{"compound": "SnSSe", "space_group": "P3m1", "method": "HSE06@PBE", "calculated band-gap energy [eV]": 1.22, "lab value": "SnSSe (alloy, P-3m1): band gap = 1.59 eV (nanostructure, diffuse reflectance)"}
{"compound": "tetragonal Al₂MnMo₃", "space_group": "#99", "method": "revTPSS", "calculated band-gap energy [eV]": 0.00}
{"compound": "trigonal Zn₂CdO₃", "space_group": "#156", "system": "Mg_Zn defect (site 3 of 4), 1 in every 12 substituted", "method": "PBE", "lattice parameter along the a axis [Å]": 3.384, "c [Å]": 16.74, "mean dopant-site bond length (CN = 4) [Å]": 2.014, "relative change in volume per atom [%]": -0.076}
{"compound": "monoclinic Ga₆PAs₂Sb₃", "space_group": "#6", "system": "V_Ga⁰ defect (site 2 of 6), 24-atom cell, chemical potentials of the pure elements", "method": "PBEsol", "remark": "doubtful", "defect formation energy [eV]": 1.77}
{"compound": "MgHf2N3I", "space_group": "P4/mmm", "system": "neutral N interstitial, 28-atom cell, from the pure elements", "method": "SevenNet-0 (machine-learned potential)", "defect formation energy [eV]": 1.38}
{"compound": "monoclinic Cu₃Au₂", "space_group": "#12", "system": "(001) facet, 16.7 Å thick", "method": "PW91", "density of electronic states g(E) within roughly 0.2 eV on either side of the Fermi level [states/eV per atom]": 0.286}
{"compound": "2H-WTe₂", "space_group": "#194", "system": "nanosheet, 1-layer", "method": "PBE", "ionisation energy [eV]": 4.68}
{"compound": "trigonal Al₂Ga₂N₃As", "space_group": "#156", "system": "V_As⁰ defect, supercell of 32 atoms", "method": "PBE", "mean outward NN displacement Δr around the defect [Å]": -0.289, "maximum change in position of a host atom [Å]": 0.407}
{"compound": "hexagonal WS₂", "space_group": "#194", "system": "nanosheet, 1-layer", "method": "GLLB-SC", "average electron effective mass [m_e]": 0.31}
{"compound": "rhombohedral NiO", "space_group": "#166", "system": "Liᵢ⁰ defect, supercell of 28 atoms", "method": "PBEsol", "remark": "doubtful: the moment doesn't fit the electron count, so bands are partly filled on this k-mesh", "calculated widest band gap in the vicinity of the Fermi level [eV]": 0.346, "calculated ε(lowest unoccupied) − ε(highest occupied) [eV]": 0.000, "lab value": "undoped NiO (R-3m): band gap = 4.0 eV (powder, O K-edge x-ray emission and absorption)"}
{"compound": "orthorhombic SnLaLiP₂", "space_group": "#47", "method": "revPBE", "density of electronic states g(E) within roughly 0.4 eV on either side of the Fermi level [states/eV per atom]": 0.313}
{"compound": "orthorhombic MoW₂Si₆", "space_group": "#21", "system": "(001) facet, 19.8 Å thick", "method": "PBEsol", "surface energy σ [J m⁻²]": 2.24}
{"compound": "monoclinic Ni₂Pd₂GeSi₃", "space_group": "#6", "method": "PBE", "density of electronic states g(E) within roughly 0.4 eV on either side of the Fermi level [states/eV per atom]": 0.316}
{"compound": "tetragonal Al₇CuLa₂", "space_group": "#99", "system": "Ba_La defect (next to 16 Al), with 25% barium", "method": "LDA", "density of electronic states g(E) within roughly 0.4 eV on either side of the Fermi level [states/eV per atom]": 0.343}
{"compound": "BaLa2ZrO6", "space_group": "P21/c", "system": "(001) surface, 12.0 Å film", "method": "PBE", "remark": "doubtful: it includes the strain energy of another functional's geometry", "surface energy σ [J m⁻²]": 0.61}
{"compound": "NiFe", "space_group": "Pmma", "system": "(001) surface, 12.9 Å film", "method": "r2SCAN", "density of electronic states g(E) within roughly 0.2 eV on either side of the Fermi level [states/eV per atom]": 0.592, "spin polarization near E_F [%]": -50.16, "max. atomic spin moment m_s [μB]": 3.150}
{"compound": "diamond cubic Si", "system": "(001) facet, H-passivated thin film, t = 10.9 Å", "method": "SevenNet-l3i5 (machine-learned potential)", "surface energy referenced to the bulk and molecular H₂ [J m⁻²]": 0.470}
{"compound": "Si2CGe", "space_group": "Cm", "system": "(010) surface, 6.8 Å film", "method": "PBEsol", "calculated E_g^dir [eV]": 0.434}
{"compound": "trigonal CdHgSe₂", "space_group": "#156", "method": "RPBE", "calculated band-gap energy [eV]": 0.00}
{"compound": "C15 Zn₂Mg", "space_group": "#227", "system": "Li_Zn defect, 1 in every 16 substituted", "method": "PBE", "lattice parameter along the a axis [Å]": 7.383, "mean dopant-site bond length (CN = 6) [Å]": 2.597, "relative change in volume per atom [%]": -0.072}
{"compound": "TiPtSi2", "space_group": "Pmc21", "system": "(010) surface, 14.0 Å film", "method": "PBE", "surface energy σ [J m⁻²]": 1.28}
{"compound": "Sn₂PbBaF₈", "system": "nanosheet", "method": "PBE", "lattice parameter along the a axis [Å]": 4.382, "b [Å]": 7.736, "z_max − z_min of the atomic positions [Å]": 6.555}
{"compound": "cubic SnCa₆GeO₂", "space_group": "#225", "method": "PBE", "ΔH_mix relative to Ca₃SnO (Pm-3m) and Ca₃GeO (Pm-3m) [meV atom⁻¹]": 3.765}
{"compound": "hexagonal BiMn", "space_group": "#194", "system": "(11-20) facet, 8.6 Å thick", "method": "LDA", "remark": "doubtful: it includes the strain energy of another functional's geometry", "surface energy σ [J m⁻²]": 1.01}